{"formula": "Hf2 O8 Sn1 Ti1", "sg": "Immm, orthorhombic", "case": "uniaxially strained by +0.75% along [010]", "xc": "PBEsol", "cell length a [Å]": 6.281, "lattice parameter b [Å]": 6.737, "lattice parameter c [Å]": 6.746, "crystallographic density Dx [g/cm^3]": 7.582, "average nearest-neighbor distance ⟨dNN⟩ [Å]": 2.012, "d_min(Hf–first shell) [Å]": 2.063}
{"formula": "Janus SnSSe", "case": "(0001)-plane biaxial strain: +2.4%", "xc": "PBE+D3(BJ)", "cell length a [Å]": 3.845, "lattice parameter c [Å]": 5.750, "crystallographic density Dx [g/cm^3]": 5.183, "average nearest-neighbor distance ⟨dNN⟩ [Å]": 2.669, "d_min(Sn–first shell) [Å]": 2.643, "maximum first-shell bond length around tin [Å]": 2.722}
{"formula": "Sn1 Te4 W1", "sg": "P3m1, trigonal", "xc": "r2SCAN+rVV10", "cell length a [Å]": 3.857, "lattice parameter c [Å]": 13.69, "crystallographic density Dx [g/cm^3]": 7.653, "average nearest-neighbor distance ⟨dNN⟩ [Å]": 2.835}
{"formula": "Ba2 Nb1 O6 Ru1", "sg": "P4/mmm, tetragonal", "case": "(110)-plane biaxial strain: +0.8%", "xc": "PBE", "cell length a [Å]": 4.104, "lattice parameter c [Å]": 8.160, "crystallographic density Dx [g/cm^3]": 6.823, "average nearest-neighbor distance ⟨dNN⟩ [Å]": 2.180, "d_min(O–first shell) [Å]": 1.981, "maximum first-shell bond length around oxygen [Å]": 2.099}
{"formula": "ordered SrSe0.25S0.75", "sg": "Pm-3m, cubic", "xc": "PBEsol", "cell length a [Å]": 6.039, "crystallographic density Dx [g/cm^3]": 3.964, "average nearest-neighbor distance ⟨dNN⟩ [Å]": 3.019}
{"formula": "W2Mo2S7Se", "sg": "Cm", "xc": "PBE+D3(BJ)", "cell length a [Å]": 24.99, "lattice parameter b [Å]": 3.168, "lattice parameter c [Å]": 5.482, "crystallographic density Dx [g/cm^3]": 6.768, "average nearest-neighbor distance ⟨dNN⟩ [Å]": 2.411, "interaxial angle β in the conventional cell [°]": 102.6}
{"formula": "Cu2CdSnTe4", "sg": "I-42m", "case": "at 1.5 GPa", "observed": "Cu2CdSnTe4 (I-42m) at ambient pressure: a = 6.2 Å; Cu2CdSnTe4 (stannite, I-42m) at ambient pressure: density = 6.127 g/cm³ (300 K, X-ray)", "xc": "PBEsol", "cell length a [Å]": 6.143, "lattice parameter c [Å]": 12.17, "crystallographic density Dx [g/cm^3]": 6.282, "average nearest-neighbor distance ⟨dNN⟩ [Å]": 2.594, "d_min(Te–first shell) [Å]": 2.531, "maximum first-shell bond length around tellurium [Å]": 2.788}
{"formula": "Sr3HfTi2O9", "sg": "Cmmm", "case": "+2% biaxial strain in the (001) plane", "xc": "PBEsol", "cell length a [Å]": 5.708, "lattice parameter b [Å]": 17.13, "lattice parameter c [Å]": 3.945, "crystallographic density Dx [g/cm^3]": 5.865, "average nearest-neighbor distance ⟨dNN⟩ [Å]": 2.122, "d_min(O–first shell) [Å]": 1.959}
{"formula": "Au1 Bi1 O6 Zr2", "sg": "P4/mmm, tetragonal", "case": "under an applied pressure of 1.5 GPa", "xc": "PBEsol", "cell length a [Å]": 4.014, "lattice parameter c [Å]": 8.353, "crystallographic density Dx [g/cm^3]": 8.443, "average nearest-neighbor distance ⟨dNN⟩ [Å]": 2.191, "d_min(Zr–first shell) [Å]": 2.041, "maximum first-shell bond length around zirconium [Å]": 2.105}
{"formula": "WReS2Se2", "sg": "P-6m2", "case": "+1.5% biaxial strain in the (0001) plane", "xc": "r2SCAN+D3(BJ)", "cell length a [Å]": 3.236, "lattice parameter c [Å]": 12.66, "crystallographic density Dx [g/cm^3]": 8.560, "average nearest-neighbor distance ⟨dNN⟩ [Å]": 2.469, "d_min(W–first shell) [Å]": 2.422, "maximum first-shell bond length around tungsten [Å]": 2.422}
{"formula": "GeSiO4", "sg": "C2", "xc": "PBE", "cell length a [Å]": 8.994, "lattice parameter b [Å]": 5.093, "lattice parameter c [Å]": 8.493, "crystallographic density Dx [g/cm^3]": 2.812, "average nearest-neighbor distance ⟨dNN⟩ [Å]": 1.682, "interaxial angle β in the conventional cell [°]": 91.03}
{"formula": "10H-SiC", "sg": "P3m1", "case": "+2% uniaxial strain along [0001]", "observed": "unstrained SiC (10H, P3m1): a = 3.08, c = 25.18 Å; unstrained SiC (α (hexagonal), P63mc): density = 3.211 g/cm³", "xc": "PBEsol", "cell length a [Å]": 3.073, "lattice parameter c [Å]": 25.68, "crystallographic density Dx [g/cm^3]": 3.171, "average nearest-neighbor distance ⟨dNN⟩ [Å]": 1.889, "d_min(Si–first shell) [Å]": 1.889, "maximum first-shell bond length around silicon [Å]": 1.922}